DFT results

r2SCAN gives Ta14CsSi14N35 (space group P3) a B0 of 77 GPa.
r2SCAN predicts that Ti2NS2 (space group R-3m) has a B0 of 54 GPa.
r2SCAN predicts that HfFe6Ga6 (space group Immm) has a B0 of 137 GPa.
r2SCAN predicts that Y4InTe3 (space group Pm-3m) has a B0 of 62 GPa.
r2SCAN gives cadmium chromium selenide spinel a B0 of 73 GPa. As measured, it has a bulk modulus of 81 GPa (powder, 300 K, synchrotron XRD in helium).
r2SCAN predicts that ordered In0.5Al0.5Se0.4375S0.5625 (space group P-1) has a B0 of 18 GPa.
r2SCAN gives Ir2Ru2Si3P (space group P21/c) a B0 of 238 GPa.
r2SCAN+rVV10 predicts that Al2Mg2Se5 (space group P-3m1) has a B0 of 40 GPa.